Calculated properties

With PBE, we obtain for MnFeNi2(100) (space group I-4m2) (3.6 Å slab) a work function of 4.1 eV. With PET-MAD-S 1.6 (machine-learned potential), we obtain for In2PBi(11-20) (space group R3m) (6.6 Å slab) a surface formation energy of 0.4 J m⁻². With PBEsol, we obtain for titanium(IV) oxide(001) (space group Pnma) (9.0 Å slab) a mean NN distance of 1.841 Å, a distance between the top and bottom atomic planes of the slab of 7.742 Å and a minimum nearest-neighbour distance of 1.787 Å. With PET-MAD-S 1.6 (machine-learned potential), we obtain for hexagonal trisodium phosphide(0001) (space group P63/mmc) (4.4 Å slab) a surface formation energy of 0.4 J m⁻². As measured, undoped ZnSnO3 (R-3) has a band gap of 3.7 eV (powder, optical absorption). With PBE, we obtain for Al substituting for Sn in ZnSnO3 (space group P-1) (1 in 6) a theoretical largest E_g near the Fermi energy of 0.936 eV and a theoretical gap between the highest occupied and lowest unoccupied levels of 0.061 eV. Calculations on As on the Se site (next to 1 Hg and 3 Mg) in ordered Hg0.25Mg0.75S0.5Se0.5 (space group P3m1) (doped with 25% arsenic) with LDA yield a theoretical largest E_g near the Fermi energy of 0.263 eV and a theoretical gap between the highest occupied and lowest unoccupied levels of 0.000 eV. Calculations on a neutral H interstitial in PtCuAl4 (space group P4/mmm) (relative to the pure elements, supercell of 24 atoms) with r2SCAN+rVV10 (remark: doubtful: it includes the strain energy of another functional's geometry) yield an E_f of 0.4 eV. With PBE+D3(BJ), we obtain for Na4B2O5 (space group C2/c) (remark: doubtful: it includes the strain energy of another functional's geometry) an E_f of -2.2 eV atom⁻¹. With PBE, we obtain for ordered Ga0.25Al0.75Sb (space group R3m) a theoretical bandgap energy of 0.5 eV. With PBE, we obtain for ordered PbS0.5Se0.5 (space group P3m1) a mean atomic volume of 35 Å3/atom. With HSE06, we obtain for YScAlInN4 (space group Pmm2) (remark: doubtful: it includes the strain energy of another functional's geometry) an alloy formation enthalpy from the Pmm2 parent compounds YScIn2N4 and YScAl2N4 of 23.30 meV per atom. Calculations on CoNiCu (space group Imm2) with PBEsol yield a lattice parameter a of 2.465 Å, a lattice constant b of 3.528 Å, a length of lattice vector c of 7.427 Å, a density ρ of 9.316 g/cc, a mean NN distance of 2.455 Å and a minimum nearest-neighbour distance of 2.455 Å. Calculations on the (100) surface of β-cesium trichlorochromate(II) (6.2 Å slab) with PBEsol (remark: not the ground state) yield an E_vac − E_CBM of 2.9 eV. With PBE, we obtain for ordered Mg0.5Zn0.5O(100) (space group C2/m) (19.3 Å slab) a surface formation energy of 0.7 J m⁻². Experimentally, undoped AlAs (F-43m) has a band gap of 2.16 eV (298 K). With PBEsol, we obtain for a neutral native As interstitial in WZ aluminium arsenide (calculated in a cell of 36 atoms) a theoretical largest E_g near the Fermi energy of 0.627 eV and a theoretical gap between the highest occupied and lowest unoccupied levels of 0.000 eV. Calculations on ordered Rb0.5K0.5ZnF3 (space group Fm-3m) with PBE+D2 (remark: doubtful: it includes the strain energy of another functional's geometry) yield an E_f of -2.7 eV atom⁻¹. Calculations on As on the Bi site in tetragonal Bi2Pd (-1.2% biaxial strain in the (001) plane, 1/18 doping) with PBE+D3(BJ) yield a lattice parameter a of 3.334 Å, a length of lattice vector c of 12.75 Å, an average of the 13 shortest interatomic distances from the doping site of 3.293 Å and a change in average atomic volume of -0.941 %. With PBE, we obtain for ordered Mg1.5Zn0.5In(010) (space group P-62m) (14.9 Å slab) a surface formation energy of 0.6 J m⁻². With r²SCAN, we obtain for ordered TiPtGe0.5Si0.5 (space group R3m) a theoretical lowest direct bandgap of 1.452 eV. With PBE+D3(BJ), we obtain for a 2D sheet of tin monocarbide an E_vac − E_CBM of 3.6 eV. With MACE-MPA-0 (machine-learned potential), we obtain for ordered NaGaSi1.5Ge0.5O6 (space group P1) an E_f of -2.4 eV atom⁻¹. Calculations on In substituting for Si in zinc-blende SiGe (space group F-43m) (1 in 27) with LDA (remark: doubtful: it includes the strain energy of another functional's geometry) yield a substitution energy E_sub of 0.8 eV. Calculations on Ti3Co2PtGeSi2 (space group Amm2) with PET-OMat-S (machine-learned potential) yield a mean atomic volume of 14 Å3/atom. With PBE+D3, we obtain for luzonite-type In0.25Ga0.75P (remark: doubtful: it includes the strain energy of another functional's geometry) an alloy formation enthalpy from the F-43m parent compounds InP and GaP of 15.84 meV per atom.